| compound | space group | case | method | mean atomic volume [Å³ per atom] | lab value |
|---|---|---|---|---|---|
| Bi2 Ca1 Mn1 | P4/nmm, #129 | under biaxial strain of -2% in the (110) plane | PBEsol | 25.2 | unstrained Bi2 Ca1 Mn1 (P4/nmm): volume 28.05 Å³/atom (diffraction) |
| Al1 B3 N4 | Pmm2, #25 | at a pressure of 1.5 GPa | PBE+D3(BJ) | 9.5 | - |